Computed values

1. intermetallic YCd3 (Fm-3m), under 3 GPa: PET-OMat-S (machine-learned potential) (remark: without LO-TO splitting) highest optical phonon frequency at Γ 162 cm^-1
2. CaIn2Te4 (calcium indium telluride) (I-4): AM05 (remark: without LO-TO splitting) highest optical phonon frequency at Γ 182 cm^-1
3. Ti (P6/mmm), (10-10) in-plane biaxial strain of +1%: r²SCAN (remark: without LO-TO splitting) highest optical phonon frequency at Γ 230 cm^-1
4. alpha-quartz SiO2 (P3221), -1.5% biaxial strain in the (0001) plane: PBE (remark: without LO-TO splitting) highest optical phonon frequency at Γ 1133 cm^-1; vs measured: unstrained SiO2 (P3221): highest zone-centre phonon 1157 cm⁻¹ (1.5 K, infrared reflectivity fit)
5. MgSiO3 ilmenite: MACE-MPA-0 (machine-learned potential) (remark: without LO-TO splitting) highest optical phonon frequency at Γ 752 cm^-1; vs measured: highest zone-centre phonon 802 cm⁻¹ (powder, 293 K, Raman spectroscopy)
6. intermetallic CoNi2Cu2 (R-3m): EAM (force field) (remark: without LO-TO splitting) highest optical phonon frequency at Γ 298 cm^-1
7. YScO3 (yttrium scandium oxide) (R-3c): PBEsol (remark: without LO-TO splitting) highest optical phonon frequency at Γ 695 cm^-1
8. intermetallic CoMnNi (P3m1): SevenNet-0 (machine-learned potential) (remark: without LO-TO splitting) highest optical phonon frequency at Γ 256 cm^-1
9. CdPbS2 (P4/mmm), at 4 GPa: PBE (remark: without LO-TO splitting) highest optical phonon frequency at Γ 203 cm^-1
10. HfNbV2O8 (hafnium niobium vanadium oxide) (P2/m): CHGNet 0.3.0 (machine-learned potential) (remark: without LO-TO splitting) highest optical phonon frequency at Γ 690 cm^-1
11. PbSnTe2 (lead tin telluride) (R-3m): PBE (remark: without LO-TO splitting) highest optical phonon frequency at Γ 106 cm^-1; vs measured: Pb0.5Sn0.5Te (alloy, cubic rocksalt, Fm-3m): highest zone-centre phonon 41.13 cm⁻¹ (300 K, inelastic neutron scattering)
12. GeSe, atomically thin sheet, both in-plane lattice constants changed by -3%: PBE (remark: without LO-TO splitting) highest optical phonon frequency at Γ 217 cm^-1
13. YScAlN3 (yttrium scandium aluminum nitride) (P3m1): SevenNet-l3i5 (machine-learned potential) (remark: without LO-TO splitting) highest optical phonon frequency at Γ 701 cm^-1
14. Ca3SbVO7 (I4mm): PET-OMat-S (machine-learned potential) (remark: without LO-TO splitting) highest optical phonon frequency at Γ 739 cm^-1
15. WC-type MoP: PET-OMat-S (machine-learned potential) (remark: without LO-TO splitting) highest optical phonon frequency at Γ 402 cm^-1; vs measured: highest zone-centre phonon 409 cm⁻¹ (single crystal, Raman at room temperature)
16. CeB6 (cerium boride) (Pm-3m): r²SCAN (remark: without LO-TO splitting) highest optical phonon frequency at Γ 1300 cm^-1; vs measured: highest zone-centre phonon 1271 cm⁻¹ (single crystal, 300 K, Raman scattering)
17. B2 NiSi: PBE (remark: without LO-TO splitting) highest optical phonon frequency at Γ 224 cm^-1; vs measured: NiSi (Pnma): highest zone-centre phonon 398 cm⁻¹ (film, Raman scattering at room temperature)
18. ordered Hf0.5Zr0.5S2 (P-3m1), (0001) in-plane biaxial strain of +1.5%: LDA (remark: without LO-TO splitting) highest optical phonon frequency at Γ 339 cm^-1
19. K2CdF2Br2 (P4/mmm): LDA (remark: without LO-TO splitting) highest optical phonon frequency at Γ 417 cm^-1
20. RbPbBr3 (rubidium lead bromide) (Pm-3m), under 2 GPa: PBE (remark: without LO-TO splitting) highest optical phonon frequency at Γ 129 cm^-1
21. ordered AlP0.5Sb0.5 (R3m), under 1 GPa: RPBE (remark: without LO-TO splitting) highest optical phonon frequency at Γ 406 cm^-1
22. Ni2AgIn (P-6m2): MACE-MPA-0 (machine-learned potential) (remark: without LO-TO splitting) highest optical phonon frequency at Γ 246 cm^-1
23. intermetallic Fe6CoNi (Amm2): PET-OMat-S (machine-learned potential) (remark: without LO-TO splitting) highest optical phonon frequency at Γ 296 cm^-1
24. ZrMoS4 (P-6m2), -1.6% biaxial strain in the (0001) plane: GFN1-xTB (tight binding) (remark: doubtful: it relaxed to a cell whose proportions differ from the given one's by over 8%; without LO-TO splitting) highest optical phonon frequency at Γ 378 cm^-1